Relaxed structures from a DFT study of Cr on Ce's site in CeO2 (Fm-3m)

They can include metastable forms and reference structures, such as a clean host or a free molecule. Learned potentials proposed many of the starting structures, and made any amorphous part.

A periodic cell (Ce19CrO40, charge -2), relaxed in DD-RSH-CAM with forces of up to 0.17 eV/Å left:
60
Lattice="-2.7188 5.4377 8.1565 8.1565 5.4377 2.7188 -8.1565 5.4377 -2.7188" pbc="T T T"
O -4.093 3.95 -1.358
O -6.765 6.936 -1.327
Ce -5.474 5.423 -0.054
Ce -2.686 2.672 -0.002
Ce -0.002 5.435 0.002
Ce -2.693 8.195 -0.005
Cr 0.09 0.187 0.085
O -1.357 3.95 1.34
O -4.082 6.928 1.343
O 1.331 9.659 1.335
O 4.073 3.952 1.363
O -4.083 4.193 1.367
O 1.352 4.205 1.369
O -6.807 6.668 1.367
O -1.352 6.658 1.356
O 4.07 6.658 1.388
O 1.35 6.931 1.353
O -4.121 9.651 1.354
O -1.478 9.33 1.475
Ce -0.013 2.683 2.697
Ce -2.736 5.438 2.7
Ce 2.705 5.434 2.729
Ce -5.433 8.155 2.715
Ce -0.005 8.206 2.688
Ce -2.675 10.879 2.7
O -1.39 4.214 4.039
O -9.395 9.332 3.964
O 1.334 3.949 4.091
O -4.073 6.666 4.064
O 1.385 6.685 4.073
O 6.828 6.674 4.075
O -1.351 6.923 4.095
O 4.105 6.913 4.096
O -4.049 9.389 4.071
O 1.375 9.4 4.056
O -6.747 9.65 4.084
O -1.325 9.655 4.116
O -4.1 12.124 4.086
O -1.366 12.361 4.076
Ce 2.722 8.158 5.431
Ce -5.422 10.876 5.43
Ce -0.036 5.438 5.455
Ce -2.713 8.116 5.468
Ce 0.012 10.881 5.455
Ce -2.726 13.642 5.473
O -4.128 6.947 6.746
O -1.364 6.676 6.821
O 1.341 6.916 6.775
O -1.363 9.39 6.817
O 4.069 9.401 6.802
O -4.076 9.64 6.792
O 1.361 9.626 6.784
O -6.792 12.104 6.764
O -1.364 12.096 6.804
O -4.067 12.343 6.812
O 1.356 12.368 6.804
Ce -0.03 8.108 8.15
Ce 2.757 10.851 8.213
Ce -0.026 13.633 8.15
O 4.075 9.602 9.514

A periodic cell (Ce19CrO40, charge -2, net moment 4 μB), relaxed in DD-RSH-CAM with forces of up to 0.10 eV/Å left:
60
Lattice="-2.7188 5.4377 8.1565 8.1565 5.4377 2.7188 -8.1565 5.4377 -2.7188" pbc="T T T"
O -6.78 6.893 -1.346
Cr 0.002 0.848 0.002
Ce -2.743 2.713 -0.009
Ce -5.472 5.403 -0.041
Ce 0.002 5.412 0.002
Ce -2.686 8.176 0.005
O -1.382 3.974 1.34
O -4.092 4.167 1.315
O -1.348 6.661 1.343
O 1.347 6.834 1.345
O 4.027 3.991 1.393
O 1.336 4.145 1.383
O -6.795 6.699 1.355
O 4.074 6.7 1.369
O -4.069 6.899 1.376
O -4.135 9.634 1.361
O -1.51 9.292 1.511
O 1.484 9.453 1.489
Ce -0.021 2.718 2.744
Ce -2.725 5.444 2.698
Ce 2.697 5.434 2.72
Ce -5.434 8.149 2.719
Ce 0.012 8.179 2.687
Ce -2.696 10.848 2.698
O -9.364 9.293 3.926
O -1.366 4.192 4.028
O 1.33 3.968 4.096
O -4.078 6.697 4.085
O 1.363 6.699 4.076
O 6.773 6.728 4.109
O -1.371 6.899 4.063
O 4.07 6.898 4.079
O -4.048 9.405 4.065
O 1.34 9.428 4.147
O -6.74 9.634 4.074
O -1.353 9.631 4.131
O -4.079 12.137 4.083
O -1.345 12.335 4.095
Ce 2.72 8.15 5.437
Ce -2.695 8.153 5.415
Ce -5.415 10.869 5.439
Ce -0.025 5.413 5.459
Ce 0.009 10.883 5.461
Ce -2.729 13.615 5.47
O 4.098 9.427 6.731
O -1.332 6.729 6.771
O -4.091 6.884 6.788
O 1.37 6.898 6.798
O -6.743 9.427 6.765
O -1.333 9.413 6.818
O -4.051 9.582 6.774
O 1.376 9.604 6.841
O -6.79 12.14 6.785
O -1.369 12.1 6.813
O -4.064 12.268 6.813
O 1.351 12.339 6.783
Ce 0.028 8.154 8.165
Ce 2.754 10.839 8.195
Ce -0.032 13.616 8.155
O 3.955 9.45 9.387

A periodic cell (Ce19CrO40, charge -2, net moment 4 μB), relaxed in DD-RSH-CAM with forces of up to 0.12 eV/Å left:
60
Lattice="-2.7188 5.4377 8.1565 8.1565 5.4377 2.7188 -8.1565 5.4377 -2.7188" pbc="T T T"
O -4.171 3.942 -1.35
Ce -5.494 5.414 -0.062
Ce -2.708 2.685 -0.023
Ce -0.012 5.416 0.003
Ce -2.716 8.153 -0.015
Cr 0.169 0.538 0.207
O 1.201 9.956 1.21
O 1.288 1.654 1.286
O -4.096 4.196 1.342
O -1.358 6.593 1.321
O -6.815 6.68 1.304
O -4.151 9.645 1.307
O -1.392 3.878 1.352
O 1.318 4.317 1.434
O -4.083 6.921 1.369
O 1.371 7.066 1.361
O -1.576 9.2 1.527
Ce -2.743 5.42 2.696
Ce 2.72 5.466 2.715
Ce -5.435 8.166 2.715
Ce -0.046 8.181 2.701
Ce -2.698 10.822 2.715
Ce -0.055 2.734 2.78
O -9.352 9.236 3.868
O -1.387 4.198 4.009
O -1.274 6.853 4.019
O -4.114 9.438 3.998
O 1.383 9.393 3.998
O 1.321 3.954 4.132
O -4.127 6.625 4.099
O 1.439 6.681 4.084
O 4.155 6.916 4.079
O -6.762 9.658 4.107
O -1.297 9.671 4.101
O -4.087 12.126 4.077
O -1.366 12.357 4.143
O 6.921 6.537 4.218
Ce -0.015 5.412 5.442
Ce 2.743 8.153 5.405
Ce -5.421 10.878 5.416
Ce -0.002 10.899 5.449
Ce -2.7 8.106 5.476
Ce -2.745 13.591 5.46
O 1.297 12.39 6.742
O 1.388 6.941 6.775
O 4.106 9.39 6.756
O -4.149 9.625 6.826
O 1.429 9.641 6.761
O -6.831 12.111 6.775
O -1.404 12.064 6.827
O -4.096 12.287 6.793
O -1.262 6.529 6.924
O -1.268 9.42 6.889
O -3.949 6.835 7.08
Ce 0.052 8.167 8.115
Ce -0.029 13.638 8.082
Ce 2.779 10.803 8.209
O 3.997 9.494 9.436
O 1.331 9.401 9.492
O 1.43 12.101 9.503

A periodic cell (Ce19CrO40, charge -2, net moment 4 μB), relaxed in HSE06 with forces of up to 0.12 eV/Å left:
60
Lattice="-2.7188 5.4377 8.1565 8.1565 5.4377 2.7188 -8.1565 5.4377 -2.7188" pbc="T T T"
O -6.783 6.797 -1.346
Cr 0 0.907 -0.001
Ce -2.746 2.717 -0.016
Ce -5.462 5.401 -0.031
Ce 0.003 5.409 0.001
Ce -2.689 8.174 0.007
O -1.384 4.05 1.337
O -4.1 4.067 1.321
O -1.346 6.736 1.346
O 1.348 6.744 1.348
O 1.338 4.056 1.385
O 4.029 4.1 1.385
O -6.794 6.793 1.36
O -4.075 6.797 1.365
O 4.066 6.809 1.37
O -4.142 9.531 1.357
O -1.489 9.374 1.486
O 1.482 9.38 1.486
Ce -0.015 2.717 2.745
Ce -2.72 5.436 2.696
Ce 2.696 5.442 2.726
Ce -5.436 8.141 2.721
Ce 0.005 8.176 2.691
Ce -2.691 10.846 2.697
O -1.378 4.106 4.03
O -9.384 9.373 3.953
O 1.323 4.06 4.103
O -4.077 6.791 4.079
O -1.37 6.817 4.066
O 1.365 6.795 4.077
O 4.081 6.798 4.08
O 6.784 6.796 4.092
O -6.732 9.532 4.08
O -4.038 9.499 4.057
O -1.338 9.546 4.128
O 1.357 9.527 4.14
O -4.083 12.231 4.081
O -1.347 12.254 4.092
Ce 2.721 8.144 5.438
Ce -2.701 8.156 5.413
Ce -5.415 10.879 5.433
Ce -0.027 5.409 5.46
Ce 0.008 10.875 5.462
Ce -2.721 13.611 5.468
O 4.085 9.528 6.739
O -4.092 6.799 6.783
O -1.346 6.795 6.783
O 1.359 6.797 6.797
O -6.747 9.538 6.775
O -4.055 9.494 6.774
O -1.333 9.488 6.82
O 1.384 9.502 6.835
O -6.784 12.246 6.789
O -4.065 12.181 6.811
O -1.369 12.173 6.811
O 1.358 12.237 6.795
Ce 0.028 8.154 8.173
Ce 2.742 10.84 8.188
Ce -0.029 13.612 8.152
O 3.955 9.38 9.39

A periodic cell (Ce19CrO40, charge -2, net moment 4 μB), relaxed in DD-RSH-CAM:
60
Lattice="-2.7188 5.4377 8.1565 8.1565 5.4377 2.7188 -8.1565 5.4377 -2.7188" pbc="T T T"
Cr -7.695 5.884 -2.293
O -4.16 3.974 -1.357
O -6.672 7 -1.266
Ce -2.754 2.721 -0.094
Ce -0.009 5.427 0.015
Ce -5.374 5.464 0.048
Ce -2.684 8.187 -0.02
O 1.244 9.934 1.147
O -1.356 3.833 1.337
O -4.025 4.221 1.305
O -4.077 6.875 1.324
O 1.32 7.054 1.318
O -4.212 9.563 1.295
O 1.354 4.259 1.408
O -6.768 6.719 1.388
O -1.325 6.541 1.452
O -1.498 9.143 1.512
Ce -2.741 5.407 2.722
Ce 2.736 5.469 2.707
Ce -5.418 8.153 2.711
Ce -2.689 10.832 2.702
Ce -0.022 2.779 2.788
Ce -0.07 8.118 2.765
O 7.175 6.545 3.889
O 4.203 6.875 3.942
O -9.334 9.243 3.864
O 1.357 9.48 3.89
O -1.365 4.192 3.999
O 1.339 6.643 4.017
O -4.075 6.712 3.991
O 1.278 3.98 4.141
O -4.079 9.379 4.12
O -6.726 9.616 4.087
O -1.323 12.374 4.062
O -1.356 6.877 4.241
O -1.297 9.562 4.212
O -4.15 12.169 4.22
Ce 2.713 8.149 5.406
Ce -2.792 8.163 5.447
Ce -5.443 10.899 5.432
Ce 0 10.882 5.409
Ce -0.008 5.369 5.454
Ce -2.781 13.627 5.479
O -4.292 7.03 6.591
O 1.164 6.844 6.809
O 4.129 9.498 6.822
O 1.301 9.645 6.792
O -4.116 9.663 6.804
O -1.345 12.032 6.797
O -6.733 12.156 6.78
O 1.355 12.352 6.775
O -1.408 9.321 6.867
O -4.022 12.319 6.901
O -1.565 6.557 7.107
Ce 0.055 8.227 8.136
Ce 0 13.564 8.07
Ce 2.764 10.862 8.169
O 3.995 9.514 9.443
O 1.348 9.439 9.486
O 1.27 12.121 9.453
